Crystal; experiment; Method; Bulk modulus [GPa]
diopside (CaMgSi2O6); bulk modulus = 104.1 GPa (monoclinic clinopyroxene, single crystal, 300 K, single-crystal XRD in diamond anvil cell); BEEF-vdW, Reuss's bound, as under hydrostatic pressure; 95